Computed values

Task: estimate the PET-MAD-S 1.6 (machine-learned potential) result for NbSi2 (Cmcm).
Answer: bulk modulus 157 GPa
In experiments on NbSi2 (P6222), the bulk modulus is 191.5 GPa (single crystal, resonant ultrasound spectroscopy).

Q: What does GGA-PBEsol give for PtSi (P6₃/mmc)?
A: The bulk modulus is 201 GPa.

Q: What does GGA-PBEsol give for NaTlIn2ICl3 (Pm)?
A: The bulk modulus is 18 GPa.

Task: estimate the CHGNet 0.3.0 (machine-learned potential) result for Ir₂La (Fd-3m).
Answer: bulk modulus 165 GPa

Q: What does PET-OMat-S (machine-learned potential) give for NbMoB (Cmcm)?
A: The bulk modulus is 250 GPa.

Q: What does WC give for AuSbTe₂ (Cmmm)?
A: The bulk modulus is 78 GPa.

Q: What does r²SCAN give for Lu₂MoO₆ (I-42m)?
A: The bulk modulus is 142 GPa.

Task: estimate the SevenNet-l3i5 (machine-learned potential) result for ordered AlGaS₀.₅Te₂.₅ (Cm).
Answer: bulk modulus 23 GPa